Calculated properties

At the PBE0 level, Ca2LaAgF8 [I4/mmm] shows a calculated band gap of 6.33 eV. At the HSE06 level, CuP10 [P-1] shows a calculated band gap of 1.67 eV. According to r²SCANh, tetragonal ordered Mg0.5Hg0.375Cd0.125SiP2 [I-4] has a calculated band gap of 2.25 eV. At the HSE06 level, triclinic TiGe4O10 [P-1] shows a calculated band gap of 3.73 eV. In the lab, InKSe2 (C2/c) shows an optical gap of 2.71 eV (at an unstated temperature, from a Tauc plot of absorption, on a film). At the HSE06 level, tetragonal InKSe2 [I-42d] shows a calculated band gap of 2.21 eV. At the HSE06 level, monoclinic ordered ZnSnSb1.5P0.5 [C2] shows a calculated band gap of 0.64 eV. At the r2SCAN level, Ba3ZnO4 [R-3c] shows a calculated band gap of 2.51 eV. As measured, WC (Fm-3m) has a band gap of 0 eV (cubic, a metal, no gap). According to r2SCAN, WC [Fm-3m] has a calculated band gap of 0.00 eV.